Simulation summary

formula & symmetry & case & functional & remark & result & experimental value \\
\hline
C4H2N4S4 & C2/c, monoclinic & - & r2SCAN+D3(BJ) & doubtful & orientationally averaged effective hole mass (harmonic average) 3.227 m_0 & - \\
Ti2InN & P63/mmc & +1.6% biaxial strain in the (10-10) plane & GGA-PBEsol & - & average DOS within approximately ±0.2 eV of the Fermi level 0.559 states/eV per atom; total energy per atom referenced to zero strain 6.401 meV/atom; mean in-plane stress σ∥ (positive = tensile) 4.640 GPa & - \\
ScRhSnAl4 & P4/mmm, tetragonal & in the unit cell of ScRhGaAl4 & GGA-PBEsol & - & C33 237.4 GPa; C44 51.43 GPa; ν (Hill average) 0.301; polycrystalline longitudinal elastic wave velocity vl 6.352 km s⁻¹; polycrystalline shear wave velocity 3.390 km s⁻¹; Debye temperature from elastic constants 442.2 K & - \\
CoIrAg14 & Cmmm, orthorhombic & - & GGA-PBEsol & - & formation energy 0.19 eV atom⁻¹ & - \\
wolframite-type InTaO4 & - & shear strain of +1.5% between the [100] and [010] directions & MACE-MPA-0 (machine-learned potential) & - & total energy per atom referenced to zero strain 0.450 meV/atom; shear stress component 0.770 GPa & - \\
TaC & Cmcm & - & GGA-PBEsol & - & average DOS within approximately ±0.2 eV of the Fermi level 0.273 states/eV per atom; average vF 7.135 10⁵ m/s & - \\
Ag2CoGeSe4 & Pmn2_1, orthorhombic & - & SevenNet-0 (machine-learned potential) & not the ground state & average volume per atom 24.7 Å3/atom & - \\
GaB4As3PSb & P1, triclinic & under biaxial strain of -1% in the (100) plane & r2SCAN meta-GGA & - & effective mass of electrons 0.30 m_0 & - \\
Rb2AsGeH & P21/m & - & mBEEF & - & calculated direct gap Eg,dir 0.840 eV & - \\
BaSrCo4P8 & P4/mmm & - & r2SCAN meta-GGA & - & R at 589 nm 44.58 %; n at 589 nm 3.032; imaginary part of the refractive index at 589 nm 2.372; n at 193 nm 2.044; imaginary part of the refractive index at 193 nm 1.707 & - \\
alpha-NiMoO4 & - & +2.4% (100) biaxial strain, out-of-plane dimension fixed & GGA-PBEsol & - & effective mass of electrons 1.88 m_0 & - \\
Mn2Ir4TlAl & P4/mmm, tetragonal & - & GGA-PBEsol & not the ground state & polycrystalline longitudinal elastic wave velocity vl 4.696 km s⁻¹; polycrystalline shear wave velocity 2.457 km s⁻¹; Debye temperature from elastic constants 336.5 K & - \\
HfCr2C2 & R-3m, rhombohedral & in the unit cell of HfW2C2 & r2SCAN meta-GGA & - & average DOS within approximately ±0.2 eV of the Fermi level 0.597 states/eV per atom; electron spin polarization in an energy window around EF 0.16 %; largest local spin magnetic moment μ_spin 2.602 μB & - \\
2H-ScCuO2 & - & - & M06-2X & doubtful: the step to a band edge, which was taken from another method's bands, may not hold here & calculated direct gap Eg,dir 7.051 eV & ScCuO2 (3-layer polytype, R-3m): optical gap 3.88 eV (powder, UV-vis absorption spectra) \\
Sr4Zn3Ga & Pmm2, orthorhombic & - & PET-MAD-S 1.6 (machine-learned potential) & - & K0 28 GPa & - \\
LaIrSbO6 & P312, trigonal & under biaxial strain of -3% in the (0001) plane & r2SCAN meta-GGA & - & average DOS within approximately ±0.2 eV of the Fermi level 0.538 states/eV per atom; electron spin polarization in an energy window around EF -99.44 %; largest local spin magnetic moment μ_spin 0.643 μB; total energy per atom referenced to zero strain 21.60 meV/atom; mean in-plane stress σ∥ (positive = tensile) -7.910 GPa & - \\